Simulation summary

With r²SCAN, we obtain for the (100) surface of Ga3Al2Sb5 (space group Imm2) (6.5 Å film) a surface energy σ of 0.63 J m⁻².

With LDA, we obtain for Mo₂SSe₃ (space group C2/m) an atomic volume of 19.1 Å3/atom.

Calculations on PbTa₂SiGe₄ (space group P4̄2m) with PET-OMat-S (machine-learned potential) yield a formation energy from the elements of 0.64 eV per atom.

With SevenNet-0 (machine-learned potential), we obtain for a neutral missing oxygen atom (VO) (next to 1 Sb) in LiNa₂SbO₄ (space group P6̄m2) (-1% biaxial strain in the (0001) plane of the ordered structure, 32-atom supercell, referenced to the pure elements) a defect formation energy of 1.06 eV.

Calculations on Al₄ScYN₆ (space group Cm) with PBE yield a mean electronic dielectric constant ε∞ of 5.470 and a zero-frequency electronic refractive index (directional average) of 2.339.

With PBEsol, we obtain for vanadium at the silicon position (site 1 of 2) in ZnMgSi₂O₆ (space group R3) (1 out of 8) a cell spin magnetic moment of 1 Bohr magnetons and a max. atomic spin moment ms of 0.761 Bohr magnetons.

Calculations on a neutral missing chromium atom (VCr) in CrMo₃N₄ (space group P6̄m2) (32-atom supercell) with PBEsol yield a mean density of states in a window of roughly ±0.4 eV centred on EF of 0.448 states/eV per atom.

With PBEsol, we obtain for the InYN₂ (110) surface (space group P4/mmm) (thickness t = 9.5 Å) (remark: doubtful: the k-mesh, or the interpolation on it, may be too coarse) a Fermi-level density of states of 0.047 states/eV per atom.

With PBE0@PBE, we obtain for the CdTe (110) surface (thickness t = 16.1 Å) an IP of 6.04 eV. Experimentally, the (110) surface of CdTe (F-43m) has an ionisation energy of 5.78 eV ((110) face).

With PBEsol, we obtain for TaTi3 (space group Fm-3m) (remark: doubtful: it includes the strain energy of another functional's geometry) a ΔH_mix from the Im3̄m end members Ta and Ti of 12.61 meV atom⁻¹.

Calculations on the alpha-AlLiO₂ (112̄0) surface (space group R3̄m) (thickness t = 8.4 Å) with PBEsol yield a calculated lowest direct band-gap energy E_dir of 3.572 eV.

With MACE-MPA-0 (machine-learned potential), we obtain for AlGaO₃ (space group R3c) a maximum zone-centre phonon frequency ω_max of the modelled cell of 687.0 cm⁻¹.